DFT results

In experiments on InVO4 (Cmcm), the volume is 13.53 Å³/atom (diffraction). r²SCAN predicts that orthorhombic indium vanadate in #63 has a volume of 13.6 A^3/atom.
LDA predicts that MgO2 in Pa-3 has a volume of 9.1 A^3/atom.
LDA predicts that hexagonal HgLaMg2P3 in #194 has a volume of 23.3 A^3/atom.
GGA-PBEsol gives tetragonal ZrCs2Br5I in #107 ((100) biaxial strain, ε = +0.8%) a volume of 36.9 A^3/atom.
optB88-vdW predicts that hexagonal pentacopper silicide in #189 has a volume of 12.1 A^3/atom.
PET-OMat-S (machine-learned potential) gives tetragonal SnCuSr in #129 a volume of 26.4 A^3/atom.
GGA-PBEsol gives tetragonal Ga2SrBaSi2 in #99 a volume of 25.4 A^3/atom.
r²SCAN gives monoclinic AgKCsSb in #11 a volume of 38.0 A^3/atom.
Experiment gives Ca2PI (R-3m) a volume of 29.75 Å³/atom (diffraction). r²SCAN predicts that rhombohedral Ca2PI in #160 has a volume of 30.3 A^3/atom.
PBEsol0 predicts that tetragonal ZnMg4O5 in #87 has a volume of 9.2 A^3/atom.
HSE06+D3 gives tetragonal molybdenum trisulfide in #130 a volume of 23.8 A^3/atom.
HSE gives rhombohedral AgKF2 in #166 a volume of 22.8 A^3/atom.